DFT results

- Ba4Sn9Bi3 (space group P63/mmc): r2SCAN+rVV10 magnetization M 0.00 μB per atom
- MgNaAs (space group P4/nmm): r2SCAN cell volume per atom 22.9 Å^3/atom; vs lab value: volume 23.26 Å³/atom (diffraction)
- NiAs-type TiAs: r2SCAN, intrinsic part, bands filled at 300 K σSH (r2SCAN, spin ∥ spin current) 19 ħ/e S/cm, spin Hall conductivity (r2SCAN) -143 ħ/e S/cm
- SnCdAg₂SeS₃ (space group Cm): r2SCAN λ (r2SCAN, 0.1 holes/atom) 0.35, logarithmic average frequency of the Eliashberg function α²F(ω) from r2SCAN with 0.1 doped holes per atom 8.1 meV, r2SCAN superconducting transition temperature from anisotropic theory with 0.1 holes per atom 0.2 K, superconducting Tc at 0.1 holes/atom (r2SCAN) 0.1 K